DFT results

Crystal, Symmetry, Case, experimental value, Theory, Remark, Computed energy band gap [eV]
triclinic Cr8F48Hf7Mn, P-1, -, -, r²SCAN+U, -, 0.0
chalcopyrite AgGaSe2, I-42d, start: HSE06, "band gap 1.8 eV (powder, optical band gap)", GW (G0W0@HSE06), -, 1.8
tetragonal BeCd4Te5, I-4, -, -, DD-RSH-CAM with spin-orbit coupling, -, 2.0
Mg4Te3S, I-42m, -, -, HSE06+D3, -, 3.1
hexagonal Co2Ir, P6_3/mmc, -, -, r2SCAN, -, 0.0
defect chalcopyrite Al2Te4Zn, -, -, -, r2SCAN, -, 2.1
α-CaO3Si, C2/c, -, -, DD-r²SCANH, -, 8.6
tetragonal BaCuSe2, P4/nmm, -, -, HSE06, -, 0.0
rutile O2Sn, -, -, band gap 3.6 eV (bulk), G0W0 with spin-orbit coupling, -, 3.3
La2ZnO4, P42/ncm, -, -, HSE06, -, 3.1
Ag8WSb7S8, Cm, -, -, r²SCAN+rVV10, -, 0.4
Eu7Er8NbTe16, R-3m, -, -, r²SCAN+rVV10, 4f levels left out, 0.0